Calculations on rubidium dichloroiodide (RbICl2) [P63/mmc] with DFT-PBEsol (remark: without LO-TO splitting) yield a maximum zone-center phonon frequency (no LO-TO splitting) of 283 cm⁻¹.
Calculations on PbSnSe2 [P4/mmm] with DFT-PBEsol (remark: without LO-TO splitting) yield a maximum zone-center phonon frequency (no LO-TO splitting) of 99 cm⁻¹.
With PET-OMat-S (machine-learned potential), we obtain for RhCuAl2 [Fm-3m] (remark: without LO-TO splitting) a maximum zone-center phonon frequency (no LO-TO splitting) of 297 cm⁻¹.
Calculations on Ti3MoGe2 [P4/mmm] with PET-MAD-S 1.6 (machine-learned potential) (remark: without LO-TO splitting) yield a maximum zone-center phonon frequency (no LO-TO splitting) of 283 cm⁻¹.
Calculations on CaPdPtGa2 [I-4m2] with DFT-PBEsol (remark: without LO-TO splitting) yield a maximum zone-center phonon frequency (no LO-TO splitting) of 242 cm⁻¹.
With SevenNet-0 (machine-learned potential), we obtain for Nb2Ta3 [C2/m] (remark: without LO-TO splitting) a maximum zone-center phonon frequency (no LO-TO splitting) of 139 cm⁻¹.
With DFT-HSE06, we obtain for rhombohedral bismuth ferrite ((10-10) in-plane biaxial strain of +2%) (remark: without LO-TO splitting) a maximum zone-center phonon frequency (no LO-TO splitting) of 672 cm⁻¹. Measurements on unstrained BiFeO3 (rhombohedral R3c) find a highest zone-centre phonon of 525 cm⁻¹ (bulk sample, E mode, Raman spectroscopy).
With PET-OMat-S (machine-learned potential), we obtain for TaPt5 [Cmmm] (remark: without LO-TO splitting) a maximum zone-center phonon frequency (no LO-TO splitting) of 171 cm⁻¹.
Calculations on W2RuIr [I4/mmm] with SevenNet-l3i5 (machine-learned potential) (remark: without LO-TO splitting) yield a maximum zone-center phonon frequency (no LO-TO splitting) of 162 cm⁻¹.
With DFT-r2SCAN, we obtain for hexagonal vanadium disilicide (uniaxially strained by +2.4% along [11-20], zero transverse strain) (remark: without LO-TO splitting) a maximum zone-center phonon frequency (no LO-TO splitting) of 424 cm⁻¹.
With DFT-r2SCAN, we obtain for Al2B3N5 [Imm2] (remark: without LO-TO splitting) a maximum zone-center phonon frequency (no LO-TO splitting) of 1067 cm⁻¹.
With DFT-PBEsol, we obtain for scheelite-type HfSiO4 [I41/a] (remark: without LO-TO splitting) a maximum zone-center phonon frequency (no LO-TO splitting) of 878 cm⁻¹. When HfSiO4 (I41/amd) is measured, the highest zone-centre phonon is 1022 cm⁻¹ (powder, Raman spectroscopy).
Calculations on Li3Zn [I4/mmm] (in the unit cell of Pd3Zn) with DFT-PBEsol (remark: without LO-TO splitting) yield a maximum zone-center phonon frequency (no LO-TO splitting) of 445 cm⁻¹.
With PET-OMAD-S (machine-learned potential), we obtain for ScZr2Si [I-4m2] (remark: without LO-TO splitting) a maximum zone-center phonon frequency (no LO-TO splitting) of 262 cm⁻¹.
With SOGGA, we obtain for Mg2CuAlSe4 [I-42m] ((100) in-plane biaxial strain of -3%) (remark: without LO-TO splitting) a maximum zone-center phonon frequency (no LO-TO splitting) of 359 cm⁻¹.
Calculations on Ba2AuCu [P4/mmm] with DFT-PBEsol (remark: without LO-TO splitting) yield a maximum zone-center phonon frequency (no LO-TO splitting) of 101 cm⁻¹.
With PET-OMAD-S (machine-learned potential), we obtain for CsCaAs [P4/nmm] (remark: without LO-TO splitting) a maximum zone-center phonon frequency (no LO-TO splitting) of 218 cm⁻¹.
With HISS, we obtain for Cd3Zn2STe4 [Cm] (remark: without LO-TO splitting) a maximum zone-center phonon frequency (no LO-TO splitting) of 291 cm⁻¹.
Calculations on RbAgBr2 [R-3m] (in the unit cell of RbKBr2) with DFT-r2SCAN (remark: without LO-TO splitting) yield a maximum zone-center phonon frequency (no LO-TO splitting) of 85 cm⁻¹.
With DFT-PBEsol, we obtain for GaSc2In3N6 [P3m1] (remark: without LO-TO splitting) a maximum zone-center phonon frequency (no LO-TO splitting) of 616 cm⁻¹.
With DFT-PBEsol, we obtain for NaAlSi [P63/mmc] (remark: without LO-TO splitting) a maximum zone-center phonon frequency (no LO-TO splitting) of 461 cm⁻¹.
With DFT-PBEsol, we obtain for Ba2PtAu [Amm2] (remark: without LO-TO splitting) a maximum zone-center phonon frequency (no LO-TO splitting) of 109 cm⁻¹.
Calculations on Y2Zn2AsSbO2 [P4mm] with PET-MAD-S 1.6 (machine-learned potential) (remark: without LO-TO splitting) yield a maximum zone-center phonon frequency (no LO-TO splitting) of 496 cm⁻¹.
Calculations on TaV2MoO6 [R3] (P = 5 GPa) with SevenNet-l3i5 (machine-learned potential) (remark: without LO-TO splitting) yield a maximum zone-center phonon frequency (no LO-TO splitting) of 701 cm⁻¹.
Calculations on YZnP [P-6m2] with DFT-HSE06 (remark: without LO-TO splitting) yield a maximum zone-center phonon frequency (no LO-TO splitting) of 334 cm⁻¹.
With rev-vdW-DF2, we obtain for ReMoS3Te [P3m1] (remark: without LO-TO splitting) a maximum zone-center phonon frequency (no LO-TO splitting) of 443 cm⁻¹.
Calculations on CoPtSi2 [Pmc21] with DFT-PBEsol (remark: without LO-TO splitting) yield a maximum zone-center phonon frequency (no LO-TO splitting) of 432 cm⁻¹.
Calculations on CaCdZn3Se5 [Imm2] with MACE-MPA-0 (machine-learned potential) (remark: without LO-TO splitting) yield a maximum zone-center phonon frequency (no LO-TO splitting) of 254 cm⁻¹.
With vdW-DF2, we obtain for VZn2Ga [P4/mmm] (remark: without LO-TO splitting) a maximum zone-center phonon frequency (no LO-TO splitting) of 220 cm⁻¹.
Calculations on Ge5SSe3Te [R3m] ((0001) in-plane biaxial strain of +1%) with DFT-PBEsol (remark: without LO-TO splitting) yield a maximum zone-center phonon frequency (no LO-TO splitting) of 229 cm⁻¹.
With DFT (LDA), we obtain for rhenium nitride tetrachloride (ReNCl4) [I4] (P = 6 GPa) (remark: without LO-TO splitting) a maximum zone-center phonon frequency (no LO-TO splitting) of 981 cm⁻¹.
Calculations on BeCdSeTe [Pmm2] with DFT-HSE06 (remark: without LO-TO splitting) yield a maximum zone-center phonon frequency (no LO-TO splitting) of 469 cm⁻¹.